Formula & Space group & measured & Theory & Result \\
\hline
chalcopyrite CuGaTe2 & I-42d & - & the study of doping limits (r²SCAN+rVV10, against HSE06's band edges) & VBM-referenced Fermi energy at the hole-doping limit -0.41 eV; n-type doping limit (E$_{CBM}$ − E$_{F}$) 0.76 eV; lower of the n-type and p-type doping limits -0.41 eV \\
BiGaO$_{3}$ & No. 54 & - & HSE06+D3 & calculated VBM–CBM gap 3.13 eV \\
Ba24W7O42(SO6) & Fm-3m & - & HSE06 & calculated VBM–CBM gap 3.67 eV \\
ZnZr$_{8}$N$_{4}$ & No. 87 & - & r²SCAN+rVV10 & net spin moment 0.00 μB per atom \\
TiS$_{2}$ & No. 166 & TiS2 (C2/m): volume 39.12 Å³/atom (diffraction) & r²SCAN+rVV10 & cell volume per atom 21.1 Å^3/atom \\
CdGe$_{2}$O$_{5}$ & No. 2 & - & r²SCAN & cell volume per atom 11.2 Å^3/atom \\
CsSrP & P4/nmm & - & the study of doping limits (r²SCAN, against HSE06's band edges) & n-type doping limit (E$_{CBM}$ − E$_{F}$) -0.25 eV \\
Tb(SO$_{3}$)Cl & No. 62 & - & r²SCAN+rVV10 & crystal density 4.31 g cm⁻³; signed distance to the hull of all other phases (positive above) 64 meV/atom \\